Task: estimate the r²SCAN+U result for LuVO4 (Cmcm).
Answer: V/N 14.3 Å^3/atom
Experimentally, LuVO4 (I41/amd) has a volume of 12.80 Å³/atom (298 K, diffraction).

Task: estimate the r²SCAN result for Na2SnGe2O7 (C2/c, no. 15).
Answer: V/N 12.4 Å^3/atom

Q: What does r²SCAN+rVV10 give for HgCdTe2 (Pbam, no. 55)?
A: The V/N is 33.9 Å^3/atom.

Task: estimate the r²SCAN+rVV10 result for La2TeI2 (R-3m, no. 166).
Answer: V/N 38.8 Å^3/atom

Q: What does r²SCAN give for Zn2Mo3O8 (P3m1, no. 156)?
A: The V/N is 11.1 Å^3/atom.
In the lab, Zn2Mo3O8 (P63mc) shows a volume of 11.00 Å³/atom (18 K, diffraction).

Task: estimate the r²SCAN+U result for Li2Mn2(SO4)3 (I-4, no. 82).
Answer: V/N 14.2 Å^3/atom

Q: What does r²SCAN give for LiTm2Mg2Re (P4/mmm, no. 123)?
A: The V/N is 22.4 Å^3/atom.

Task: estimate the HSEsol result for Rb2SiOSe2 (C2/m, no. 12).
Answer: V/N 30.1 Å^3/atom

Task: estimate the r²SCAN+rVV10 result for Cs4Sb2O5 (Cm, no. 8).
Answer: V/N 26.4 Å^3/atom

Task: estimate the optB86b-vdW result for PNH3I3 (Cm, no. 8).
Answer: V/N 22.2 Å^3/atom

Q: What does r²SCAN give for Bi2MgO6 (P42/mnm)?
A: The V/N is 12.7 Å^3/atom.

Q: What does r²SCAN give for NpAsS (P2_1/m, no. 11)?
A: The V/N is 21.9 Å^3/atom.